Task: estimate the HSE06+D3 result for BiSeBr [P63mc] (remark: without LO-TO splitting).
Answer: highest zone-center phonon frequency 192 cm⁻¹
Experimentally, BiSeBr (Pnma) has a highest zone-centre phonon of 180 cm⁻¹ (film, Raman).

Q: What does PBEsol give for Ge2Sn5Si [Cmm2] (+3% biaxial strain in the (001) plane) (remark: without LO-TO splitting)?
A: The highest zone-center phonon frequency is 314 cm⁻¹.

Task: estimate the HSE06 result for cubic Ag3 P1 S4 [#215] (+1.5% (111) biaxial strain, out-of-plane dimension fixed) (remark: without LO-TO splitting).
Answer: highest zone-center phonon frequency 493 cm⁻¹

Q: What does HSE06 give for rhombohedral Ga3 In1 N4 [#160] (remark: without LO-TO splitting)?
A: The highest zone-center phonon frequency is 739 cm⁻¹.

Task: estimate the Stillinger-Weber (force field) result for tetragonal Hg5 S2 Se3 [#119] (remark: without LO-TO splitting).
Answer: highest zone-center phonon frequency 337 cm⁻¹

Task: estimate the PBEsol result for brownmillerite Ba2In2O5 (+2% (001) biaxial strain, out-of-plane dimension fixed) (remark: without LO-TO splitting).
Answer: highest zone-center phonon frequency 591 cm⁻¹

Q: What does MACE-MPA-0+D3(BJ) (machine-learned potential) give for triclinic Lu1 O5 S1 Sb1 Zn2 [#1] (remark: without LO-TO splitting)?
A: The highest zone-center phonon frequency is 648 cm⁻¹.

Q: What does MACE-MPA-0 (machine-learned potential) give for trigonal Hg1 Mg1 Se3 Zn1 [#156] (remark: without LO-TO splitting)?
A: The highest zone-center phonon frequency is 283 cm⁻¹.

Q: What does r2SCAN give for orthorhombic As1 Ga2 In3 P4 [#44] ((001)-plane biaxial strain: -0.5%) (remark: without LO-TO splitting)?
A: The highest zone-center phonon frequency is 354 cm⁻¹.

Q: What does PET-OMat-S (machine-learned potential) give for tetragonal Al2 Fe3 Ga1 [#123] ((001)-plane biaxial strain: -3.6%) (remark: without LO-TO splitting)?
A: The highest zone-center phonon frequency is 343 cm⁻¹.

Task: estimate the PBEsol result for RuRh2 [Immm] (remark: without LO-TO splitting).
Answer: highest zone-center phonon frequency 227 cm⁻¹

Q: What does LDA give for tetragonal Si1 V2 [#140] (remark: without LO-TO splitting)?
A: The highest zone-center phonon frequency is 536 cm⁻¹.

Task: estimate the MACE-MPA-0 (machine-learned potential) result for hexagonal C1 Ti6 Zn2 [#189] (remark: without LO-TO splitting).
Answer: highest zone-center phonon frequency 272 cm⁻¹

Task: estimate the vdW-DF-cx result for tetragonal Ga1 Hf1 Ir2 [#139] (remark: without LO-TO splitting).
Answer: highest zone-center phonon frequency 205 cm⁻¹

Q: What does HISS give for orthorhombic Br1 H2 I3 Tl2 [#42] ((001)-plane biaxial strain: -1%) (remark: without LO-TO splitting)?
A: The highest zone-center phonon frequency is 1820 cm⁻¹.

Task: estimate the r2SCAN result for ScAsO4 [I41/a] (remark: without LO-TO splitting).
Answer: highest zone-center phonon frequency 817 cm⁻¹

Task: estimate the PET-OMat-S (machine-learned potential) result for Ca2Co3Au [R-3m] (remark: without LO-TO splitting).
Answer: highest zone-center phonon frequency 231 cm⁻¹

Q: What does r2SCAN give for rhombohedral Bi2 Na1 O6 Sc1 [#146] (remark: without LO-TO splitting)?
A: The highest zone-center phonon frequency is 565 cm⁻¹.

Task: estimate the r2SCAN result for trigonal Gd3 Se1 Te2 [#164] (remark: not the ground state; without LO-TO splitting).
Answer: highest zone-center phonon frequency 180 cm⁻¹

Q: What does PBEsol give for orthorhombic Cs2 P2 Si1 [#72] (lattice fixed to that of Cs2GeP2) (remark: without LO-TO splitting)?
A: The highest zone-center phonon frequency is 448 cm⁻¹.

Q: What does MACE-MPA-0 (machine-learned potential) give for rhombohedral C1 Cd1 Hf2 [#160] (remark: without LO-TO splitting)?
A: The highest zone-center phonon frequency is 424 cm⁻¹.

Q: What does PET-MAD-S 1.6 (machine-learned potential) give for Hg4MgS5 [R3m] (remark: without LO-TO splitting)?
A: The highest zone-center phonon frequency is 357 cm⁻¹.

Task: estimate the PBEsol result for hexagonal Au1 Br2 K1 [#194] (remark: without LO-TO splitting).
Answer: highest zone-center phonon frequency 259 cm⁻¹

Q: What does r2SCAN give for SrCoO6Br [P312] (+1% uniaxial strain along [0001], other dimensions held) (remark: without LO-TO splitting)?
A: The highest zone-center phonon frequency is 706 cm⁻¹.